Calculated properties

| Crystal | Symmetry | Case | Theory | Remark | Result | experiment |
|---|---|---|---|---|---|---|
| wolframite-type MgWO4 | P2/c | +2% biaxial strain in the (001) plane, other dimensions held | PET-OMAD-S (machine-learned potential) | - | frequency of the lowest Γ-point optical mode (negative values denote imaginary frequencies) 86.44 cm⁻¹ | - |
| Nb<sub>3</sub>In | Pm-3n | under an applied pressure of 6 GPa | HISS | - | calculated band gap 0.00 eV | Nb3In (Pm-3n) at ambient pressure: band gap = 0 eV (a metal, no gap) |
| V<sub>2</sub>MoO<sub>8</sub> | Cmm2 | under uniaxial strain of +1% in the [001] direction | CAM-B3LYP | - | calculated lowest direct bandgap 5.696 eV | - |
| Ba<sub>2</sub>ZrTiN<sub>4</sub> | I-4 | - | DFT (PBEsol) | - | bulk modulus K 93 GPa | - |
| HfNi<sub>2</sub>Si<sub>2</sub> | I4/mmm | - | hybrid DFT (HSE06) | - | heat of formation -0.81 eV per atom | - |
| Cs<sub>3</sub>AgTe | P6<sub>3</sub>/m | under uniaxial strain of -0.5% in the [0001] direction | DFT (r2SCAN) | without LO-TO splitting | ω<sub>max</sub>(Γ) 146 cm⁻¹ | - |
| Ca<sub>3</sub>Al<sub>4</sub>Ga<sub>2</sub> | P-62m | - | DFT (PBEsol) | - | heat of formation -0.37 eV per atom | - |
| VPt | P4/mmm | +1.5% biaxial strain in the (100) plane | DFT (r2SCAN) | - | mean atomic volume 14.3 Å3/atom | unstrained VPt (P4/mmm): volume = 14.08 Å³/atom (diffraction) |
| Pt₂VW | Cmmm | - | PBEsol+DMFT | - | largest paramagnetic-state d-shell local moment at long times 0.384 Bohr magnetons; largest instantaneous d-shell moment m<sub>inst</sub> 1.903 Bohr magnetons; quasiparticle mass enhancement 1/Z 1.236 | - |
| α-AuO<sub>2</sub>F<sub>6</sub> | - | under an applied pressure of 1 GPa | vdW-DF-C09 | - | magnetic moment 0.11 Bohr magnetons per atom | - |
| K<sub>2</sub>YTlI<sub>6</sub> | R3 | - | MVS | - | calculated lowest direct bandgap 3.591 eV | - |
| CdGeBi<sub>2</sub> | I-42d | - | PET-MAD-S 1.6 (machine-learned potential) | without LO-TO splitting | ω<sub>max</sub>(Γ) 187 cm⁻¹ | - |
| InGa<sub>6</sub>P<sub>5</sub>As<sub>2</sub> | R3m | under uniaxial strain of -0.75% in the [11-20] direction | DFT (PBEsol) | - | frequency of the lowest Γ-point optical mode (negative values denote imaginary frequencies) 33.24 cm⁻¹ | - |
| K4CdBi2 | R-3m | - | DFT (r2SCAN) | doubtful | directional harmonic mean hole mass ⟨1/m<sub>h</sub>*⟩⁻¹ 1.365 mₑ | - |
| Al<sub>4</sub>BNP<sub>4</sub> | R3m | - | PET-OMAD-S (machine-learned potential) | - | frequency of the lowest Γ-point optical mode (negative values denote imaginary frequencies) 69.25 cm⁻¹ | - |
| Sc<sub>4</sub>P<sub>3</sub>Se | I4/mmm | - | SevenNet-0 (machine-learned potential) | - | heat of formation -1.58 eV per atom | - |
| wurtzite gallium(III) arsenide | - | (11-20) in-plane biaxial strain of -1.5%, no out-of-plane cell relaxation | optB88-vdW | - | calculated band gap 0.56 eV | unstrained GaAs (phase not stated): band gap = 1.42 eV (298 K, direct, intrinsic) |
| Au<sub>3</sub>Ag<sub>2</sub> | C2/m | (001) in-plane biaxial strain of +2.4%, no out-of-plane cell relaxation | EAM (force field) | - | frequency of the lowest Γ-point optical mode (negative values denote imaginary frequencies) 55.01 cm⁻¹ | - |
| Pt<sub>2</sub>Cu<sub>2</sub>AsPS<sub>4</sub> | Cm | under an applied pressure of 8 GPa | MACE-MPA-0 (machine-learned potential) | - | mean atomic volume 16.4 Å3/atom | - |
| Sr2AsBr | R-3m | +3.6% biaxial strain in the (0001) plane, other dimensions held | DFT (PBEsol) | - | strain energy E<sub>s</sub> 19.50 meV per atom; average in-plane stress (tensile positive) 2.530 GPa | - |
| HfPt2Ni | P4/mmm | - | DFT (PBEsol) | - | mean atomic volume 14.8 Å3/atom | - |
| CoGe<sub>2</sub> (cobalt digermanide) | Cmce | (001) in-plane biaxial strain of -1.5% | DFT (r2SCAN) | - | maximum first-shell bond length around germanium 3.011 Å; strain perpendicular to the (001) plane 1.006 % | - |
| Pb<sub>3</sub>HgSTe<sub>3</sub> | R3m | - | DFT (r2SCAN) | - | mean atomic volume 31.0 Å3/atom | - |
| NaMgBi | F-43m | - | r²SCAN0 | - | calculated lowest direct bandgap 1.491 eV | - |
| W<sub>2</sub>CuNi | Pmm2 | - | hybrid DFT (HSE06) | doubtful: differences from other cells or methods may come from unequal k-meshes, smearings or other settings | frequency of the lowest Γ-point optical mode (negative values denote imaginary frequencies) -48.73 cm⁻¹ | - |
| In<sub>2</sub>Al<sub>3</sub>As<sub>2</sub>Sb<sub>3</sub> | R3m | (0001) in-plane biaxial strain of -4.5% | hybrid DFT (HSE06) | - | mean atomic volume 27.1 Å3/atom | - |
| Sr2CuO2Cl | R-3m | - | DFT (PBEsol) | - | bulk modulus K 55 GPa | - |
| SrNiRuGe<sub>2</sub> | F222 | - | rSCAN | - | calculated band gap 0.00 eV | - |
| BaCaMo<sub>4</sub>O<sub>8</sub> | Amm2 | under uniaxial strain of +3.6% in the [001] direction | DFT (r2SCAN) | - | electronic density of states near the Fermi level (within about 0.4 eV) 0.303 states/eV per atom | - |
| ordered Mg<sub>0.6</sub>Zn<sub>0.4</sub>O | R-3m | - | PET-OMAD-S (machine-learned potential) | - | frequency of the lowest Γ-point optical mode (negative values denote imaginary frequencies) 95.95 cm⁻¹; isotropic average of the lattice thermal conductivity tensor at 300 K 8.481 W/m-K; 300 K lattice thermal conductivity (LTC) transverse to the c axis 9.891 W/m-K; lattice thermal conductivity κ<sub>L</sub> along c at 300 K 5.662 W/m-K; directionally averaged lattice thermal conductivity at 300 K without isotope scattering 8.696 W/m-K | - |
| VIr<sub>2</sub>Rh | P4/mmm | (110) in-plane biaxial strain of -1% | optB88-vdW | - | frequency of the lowest Γ-point optical mode (negative values denote imaginary frequencies) 113.8 cm⁻¹ | - |
| La<sub>2</sub>NbAsO<sub>8</sub> | I-4m2 | (100) in-plane biaxial strain of +1% | DFT (r2SCAN) | - | static relative permittivity 12.0 | - |